Simulation summary

scandium manganese iron phosphide ScMn3Fe3P4 in P-6m2 by r²SCAN => mean atomic volume 12 Å³/atom
NbPt3 intermetallic in P63/mmc by PBE => mean atomic volume 16 Å³/atom [experiment: NbPt3 (P21/m): volume = 15.35 Å³/atom (diffraction)]